Crystal	Space group	System	experimental value	Method	Remark	Result
Cd3HgZn4Se8	R3m	at 6 GPa	-	r²SCAN	-	directionally averaged hole effective mass (harmonic mean) 0.342 mₑ
tetragonal CuV7	I4/mmm, no. 139	-	-	r²SCAN	-	density of states N(E) averaged over approximately EF ± 0.2 eV 1.141 states/eV per atom; VRH shear modulus G 46.34 GPa; E_Hill 128.6 GPa; elastic constant C11 259.3 GPa; elastic constant C12 158.4 GPa; elastic constant C13 155.9 GPa
C10H7P3	P-1	-	-	HSE06+D3	-	theoretical band gap 2.52 eV
orthorhombic aluminum arsenate	Cmcm, no. 63	in the unit cell of AlNbO4	-	HSE06	-	theoretical band gap 3.95 eV
monoclinic C10H4F3NO2S	P2_1/c, no. 14	pressure: 4 GPa	-	rVV10	doubtful	directionally averaged hole effective mass (harmonic mean) 4.189 mₑ
cubic FeMn2Cr	Fm-3m, no. 225	-	-	PET-OMat-S (machine-learned potential)	-	lowest zone-center optical phonon frequency (negative if imaginary) 220.7 cm-1
hexagonal Ga2Ti6P	P-62m, no. 189	-	-	PET-OMat-S (machine-learned potential)	-	lowest zone-center optical phonon frequency (negative if imaginary) 129.5 cm-1
Cd4Te2SSe	Cm	-	-	sX-LDA	-	theoretical band gap 1.03 eV
SrLaZn2Si2	C2/c	-	-	r²SCAN	-	density ρ 4.960 g/cc; average nearest-neighbor distance 2.711 angstrom; cell length a 8.459 angstrom; b-axis length 14.64 angstrom; lattice parameter c 8.941 angstrom; β (conventional cell) 90.15 °
monoclinic MgCaRb2Sb2	P2_1/m, no. 11	-	-	N12	doubtful: it includes the strain energy of another functional's geometry	total energy with respect to the P-4m2-ordered phase 11.34 meV/atom
trigonal IrLiRbCl6	P-31m, no. 162	-	-	r²SCAN	-	enthalpy of formation -1.12 eV atom⁻¹
rhombohedral carbonyl sulfide	R3m, no. 160	pressure: 1 GPa	COS (R3m): highest zone-centre phonon = 2004 cm⁻¹ (film, 65 K, infrared transmission at normal incidence)	rVV10	without LO-TO splitting	highest-frequency Γ mode without LO–TO splitting 1960 cm-1